DFT results

wurtzite indium nitride, +3% uniaxial strain along [0001]; PET-OMat-S (machine-learned potential); atomic volume 16 A^3/atom; vs measured: unstrained InN (P63mc): volume = 15.39 Å³/atom (diffraction)
Ag2Ca2SbAs in Pmm2; revPBE; calculated VBM–CBM gap 0.0 eV
Cs2PtAuO6 in Fm-3m, at 10 GPa; PET-OMat-S (machine-learned potential); atomic volume 14 A^3/atom
PtPb2 in P31m; DFT-PBE; calculated VBM–CBM gap 0.0 eV
Ca2SnPI3 in P4/mmm; DFT-r2SCAN (remark: doubtful: the k-mesh, or the interpolation on it, may be too coarse); electronic DOS in a window of about ±0.2 eV centered on the Fermi energy 0.039 states/eV per atom
HfWN2 in P-6m2; DFT-PBE; E_form -0.7 eV atom⁻¹
SnTiO3 in Amm2, at 10 GPa; revPBE; calculated Eg (direct) 1.585 eV
CsK2Ni2F9 in P63/mmc; DFT-r2SCAN; net spin moment 0.1 μB/atom